Computed values

* FeO [I$\bar{4}$m2, no. 119]: r²SCAN maximum atomic magnetic moment μ$_{max}$ 3.14 μB, saturation magnetisation μ_0M_s 0.00 T, lowest energy among non-FM spin configurations, referenced to FM -50.6 meV per magnetic atom [lab value: FeO (Fm-3m): ordered moment = 4.03 μB (for Fe, for the composition Fe₀.₉₉O, at 8 K, by neutron diffraction, on a powder)]
* Ca$_{2}$CoPd$_{2}$Si(11$\bar{1}$) surface [C2/m, no. 12], no spin: GGA-PBEsol E$_{surf}$ 1.2 J m-2
* Y$_{2}$HfSi [P4/nmm, no. 129]: r²SCAN volume per atom 26 A^3/atom
* Ag$_{2}$CuPO$_{4}$ [P2$_{1}$/c, no. 14]: r2SCAN+rVV10 calculated density 6.09 g/cm^3, decomposition energy (negative if stable) 60 meV/atom, crystal binding energy relative to isolated atoms 4.46 eV/atom, N(E$_{F}$) 0.06 per eV per atom
* Cl6I6K2Pt3Ti [C2/m, no. 12], start: HSE06: GW (G0W0@HSE06) calculated electronic band gap 2.3 eV
* Cs2Mg3Te4 [Ibam]: r2SCAN+rVV10 ΔH$_{f}$ -1.2 eV/atom
* Cu$_{5}$MgO$_{8}$ [P2$_{1}$/c, no. 14]: r²SCAN calculated density 5.50 g/cm^3, decomposition energy (negative if stable) 15 meV/atom, crystal binding energy relative to isolated atoms 4.10 eV/atom
* PaTe$_{2}$ [P$\bar{3}$m1, no. 164]: r2SCAN+rVV10 volume per atom 38 A^3/atom
* Th$_{2}$W$_{2}$O$_{7}$ [Fd$\bar{3}$m, no. 227]: r²SCAN volume per atom 14 A^3/atom
* Zn$_{2}$HfGeO$_{6}$ [C2/m, no. 12]: HSE calculated direct band gap 4.22 eV, calculated density 6.39 g/cm^3
* Ni2Mo3O8 [P63mc]: HSE volume per atom 11 A^3/atom
* EuTiCr3As5 [R-3m]: r²SCAN (remark: the magnetic order is undecided) net magnetic moment μ 0.7 Bohr magnetons per atom
* Cu$_{2}$CoSbO$_{5}$ [P$\bar{1}$, no. 2]: r2SCAN+U+rVV10 net magnetic moment μ 0.0 Bohr magnetons per atom
* TaRh$_{3}$Si [Pnma, no. 62]: r²SCAN volume per atom 14 A^3/atom
* Cu$_{2}$HgRuSe$_{4}$ [R$\bar{3}$m, no. 166]: r2SCAN+rVV10 volume per atom 22 A^3/atom
* TiRuO$_{4}$ [I4$_{1}$/a, no. 88]: HSE calculated electronic band gap 1.7 eV
* AgCuSe3 [C2/c]: PBEsol+DMFT at 600 K with a fixed double counting relative DMFT spectral weight of the magnetic ions at the poorer gap edge (taken as 0 for no gap or a gap set by a wide band) 0.00 %
* Ta$_{5}$BN$_{2}$ [R$\bar{3}$m, no. 166]: r²SCAN ΔH$_{f}$ -0.9 eV/atom
* TiNbSn2 [Pmm2]: r²SCAN ΔH$_{f}$ -0.2 eV/atom
* Ag$_{2}$BiSnO$_{6}$(001) surface [C2, no. 5]: r²SCAN VBM depth below vacuum 7.0 eV
* RuIr$_{11}$ [P$\bar{3}$m1, no. 164]: r²SCAN volume per atom 14 A^3/atom
* CoFeGe2 [R-3m]: r²SCAN (remark: the magnetic order is undecided) maximum atomic magnetic moment μ$_{max}$ 3.09 μB, saturation magnetisation μ_0M_s 0.76 T, spin polarization ratio at the Fermi energy (absolute value) 27 %, lowest energy among non-FM spin configurations, referenced to FM 0.0 meV per magnetic atom
* BeV$_{2}$O$_{6}$ [P2, no. 3]: HSE calculated direct band gap 4.31 eV, calculated density 2.51 g/cm^3, decomposition energy (negative if stable) -29 meV/atom
* La4NiSb5 [P-4m2]: r2SCAN+rVV10 volume per atom 30 A^3/atom